[DFT-r2SCAN] YHfF7 in P21: volume = 15.3 Å³ per atom
[r2SCAN+U+rVV10] Ag3Co3MnO8 in P2/m: volume = 10.7 Å³ per atom
[DFT-r2SCAN] OsSi in Pm-3m: volume = 12.7 Å³ per atom [observed: OsSi (P213): volume = 13.22 Å³/atom (diffraction)]
[DFT-r2SCAN] MgSc4(SH)2S6 in Imm2: volume = 20.4 Å³ per atom
[DFT-r2SCAN] Hf6BiN2 in C2221: volume = 17.8 Å³ per atom
[revTPSS] Mn5GeB2 in I4/mcm: volume = 10.1 Å³ per atom
[r2SCAN+U] Sr2FeAlO5 in Ima2: volume = 13.1 Å³ per atom
[DFT-r2SCAN] Hf2V2WO12 in Pbcn: volume = 17.4 Å³ per atom
[r2SCANh] MnBe2P2 in P-3m1: volume = 14.0 Å³ per atom
[DFT-r2SCAN] CsBaSr2Ge4 in Pmmn: volume = 32.5 Å³ per atom
[DFT-r2SCAN] zeta-vanadium(V) oxide in C2/m: volume = 12.5 Å³ per atom [observed: V2O5 (Pmmn): volume = 12.65 Å³/atom (diffraction)]
[DFT-r2SCAN] Sc6B8NCl in R3m: volume = 11.2 Å³ per atom
[DFT-r2SCAN] Sr8Zr6TaMoO24 in P-1: volume = 13.7 Å³ per atom
[DFT-r2SCAN] Cs2MgHg2Te4 in Ibam: volume = 39.5 Å³ per atom
[DFT-r2SCAN] barium germanate (BaGeO3) in P212121: volume = 17.1 Å³ per atom
[DFT-r2SCAN] ordered CdGeAs0.5P1.5 in C2: volume = 23.1 Å³ per atom